Calculated properties

Calculations on Li₂O₆SbTa (R-3) with MACE-MPA-0 (machine-learned potential) yield a mean atomic volume of 10.9 Å^3/atom.
With GGA-PBE, we obtain for Cs₂FI (R-3m) a static εr of 11.2.
With GGA-PBE, we obtain for monoclinic O₂Zr (P2₁/c) a mean atomic volume of 12.0 Å^3/atom. As measured, it has a volume of 11.73 Å³/atom (298 K, diffraction).
With PET-OMat-S (machine-learned potential), we obtain for Mn2STe (R-3m) (remark: not the ground state) a G_Hill of 33.76 GPa, a Young's modulus (Voigt–Reuss–Hill average) of 82.90 GPa, an elastic stiffness constant C11 of 90.61 GPa, an elastic stiffness constant C12 of 32.15 GPa, an elastic stiffness constant C13 of 26.31 GPa and an elastic stiffness constant C33 of 106.7 GPa.
With GGA-PBE, we obtain for ZrGeSi4N8 (Pm) (-2.4% biaxial strain in the (001) plane) an average electron effective mass of 0.97 m_e.
Calculations on Ni₃Sb (Pmmn) (+2% uniaxial strain along [001], other dimensions held) with GGA-PBE yield a nearest-neighbor distance averaged over all atoms of 2.617 Å, a shortest center-to-vertex distance in the Ni coordination polyhedron of 2.614 Å and a maximum first-shell Ni–neighbour separation r_max of 2.730 Å.
Calculations on Hg2STe (P-4m2) (-0.5% biaxial strain in the (001) plane) with r²SCAN yield a strain energy per atom of 0.192 meV per atom and an average in-plane stress (σxx + σyy)/2 (tensile > 0) of -0.203 GPa.
With GGA-PBE, we obtain for NbW₅ (Cmmm) a mean atomic volume of 16.4 Å^3/atom.
Calculations on ordered Mg₀.₅Hg₀.₅Te (R3m) with GGA-PBEsol yield an E_form of -0.46 eV atom⁻¹.
With GGA-PBE, we obtain for Al (Fm-3m) (started as R-3m) a bulk modulus K of 79 GPa. Experimentally, it has a bulk modulus of 70 GPa (typical value).
With HSE, we obtain for ordered PbTe₀.₅S₀.₅ (P4/mmm) (+3.6% shear strain between [110] and [001]) a calculated band-gap energy of 0.55 eV.
Calculations on MoSeTe (P-6m2) with GGA-PBEsol yield a calculated smallest valence-to-conduction band gap at the same k-point of 0.560 eV.
With GGA-PBE, we obtain for an isolated sheet of ordered InSe₀.₅S₀.₅ (remark: doubtful) an E_vac − E_CBM of 4.72 eV.
With SevenNet-l3i5 (machine-learned potential), we obtain for Au2AsPO8 (C2) (+0.5% biaxial strain in the (001) plane) a mean atomic volume of 16.0 Å^3/atom.
With PET-MAD-S 1.6 (machine-learned potential), we obtain for CrMoNi₂ (P4/mmm) (-2.4% biaxial strain in the (001) plane) a strain energy per atom of 19.26 meV per atom and an average in-plane stress (σxx + σyy)/2 (tensile > 0) of -10.85 GPa.
Calculations on Cu₂GeO₂ (C2/c) with GGA-PBE yield a bulk modulus K of 58 GPa.
Calculations on Fe (I4/mmm) with rSCAN yield an average DOS within approximately ±0.4 eV of the Fermi level of 1.078 states/eV per atom and a maximum atom-resolved spin moment of 2.531 μB. Measurements on Fe (γ (fcc)) find an ordered moment of 0.7 μB (for Fe, precipitates in fcc copper, 1.5-4.6 K, neutron diffraction).
With PET-MAD-S 1.6 (machine-learned potential), we obtain for a sheet of PbSc2Te4 a lowest zone-center optical phonon frequency (negative if imaginary) of 34.19 cm^-1.
With SCAN, we obtain for CuAu-ordered GaAlN2 (P-4m2) (+2% biaxial strain in the (001) plane, other dimensions held) a strain energy per atom of 11.86 meV per atom and an average in-plane stress (σxx + σyy)/2 (tensile > 0) of 8.780 GPa.
With PBE+U, we obtain for Ge₂NiO₆Sr (C2/c) an E_form of -2.27 eV atom⁻¹.
With rigid-ion Morse (force field), we obtain for cubic BaTiO3 (Pm-3m) (+1.6% biaxial strain in the (001) plane) a mean atomic volume of 13.0 Å^3/atom. As measured, unstrained BaTiO3 (Pm-3m) has a volume of 13.14 Å³/atom (298 K, diffraction).
With MACE-MPA-0 (machine-learned potential), we obtain for Na5Sr2As3 (I4/mmm) a mean atomic volume of 28.1 Å^3/atom.
Calculations on FeNiSi2 (Pmn21) (-4.5% biaxial strain in the (001) plane) with PET-OMat-S (machine-learned potential) yield a strain energy per atom of 51.48 meV per atom and an average in-plane stress (σxx + σyy)/2 (tensile > 0) of -16.01 GPa.
Calculations on Mn2FeTe3 (R-3c) (+3% biaxial strain in the (0001) plane, other dimensions held) with GGA-PBEsol yield a maximum atom-resolved spin moment of 3.290 μB and an average in-plane stress (σxx + σyy)/2 (tensile > 0) of 3.303 GPa.
Calculations on NbHf3O8 (C222) (+2.4% uniaxial strain along [100]) with GGA-PBEsol yield a mean atomic volume of 13.6 Å^3/atom.
Calculations on cubic LaO₃Ti (at 3 GPa) with WC yield a calculated band-gap energy of 0.00 eV. In experiments on LaO3Ti (Pnma) at ambient pressure, the band gap is 0.2 eV (300 K, optical conductivity).
With HSE, we obtain for an isolated sheet of Bi₂I₂Te a calculated band-gap energy of 0.00 eV.
With HSE06@PBE, we obtain for zinc-blende Si₀.₅Ge₀.₅ (+1.6% biaxial strain in the (001) plane, other dimensions held) a calculated smallest valence-to-conduction band gap at the same k-point of 2.050 eV.
Calculations on ordered K₀.₅Li₀.₅BiO₃ (R3) with GGA-PBEsol yield a mean atomic volume of 13.7 Å^3/atom.
Calculations on 3R-MoSe₂ with rev-vdW-DF2 yield a mean atomic volume of 20.6 Å^3/atom.
With SevenNet-l3i5 (machine-learned potential), we obtain for B2 YZn a mean atomic volume of 23.0 Å^3/atom. Measurements on it find a volume of 22.90 Å³/atom (diffraction).
Calculations on Ba2TiNbS6 (P-3m1) with GGA-PBEsol yield a lattice parameter a of 6.739 Å, a c of 5.684 Å, a calculated density of 4.514 g/cm^3, a nearest-neighbor distance averaged over all atoms of 2.621 Å, a shortest center-to-vertex distance in the Ba coordination polyhedron of 3.370 Å and a maximum first-shell Ba–neighbour separation r_max of 3.434 Å.